B13N2 (R-3m): theory against experiment

### Volume
| source | value | notes |
|---|---|---|
| PET-MAD-S 1.6 (machine-learned potential) | 7.137 Å³/atom | calculated |
| GGA-PBEsol | 7.114 Å³/atom | calculated |
| r²SCAN | 7.162 Å³/atom | calculated |
| MACE-MPA-0 (machine-learned potential) | 7.082 Å³/atom | calculated |
| r²SCAN-L | 7.167 Å³/atom | calculated |
| expt. | 7.00 Å³/atom | 297 K, diffraction |

### Lattice constant c
| source | value | notes |
|---|---|---|
| r²SCAN | 12.38 Å | calculated |
| expt. | 12.253 Å | 298 K, X-ray powder diffraction |
| expt. | 12.254 Å | rhombohedral, boron carbide type, hexagonal setting, powder X-ray diffraction |

### Density
| source | value | notes |
|---|---|---|
| r²SCAN | 2.605 g/cm³ | calculated |
| expt. | 2.666 g/cm³ | - |

### Lattice constant a
| source | value | notes |
|---|---|---|
| r²SCAN | 5.482 Å | calculated |
| expt. | 5.446 Å | 297 K, diffraction |
| expt. | 5.458 Å | 298 K, X-ray powder diffraction |
| expt. | 5.454 Å | rhombohedral, boron carbide type, hexagonal setting, powder X-ray diffraction |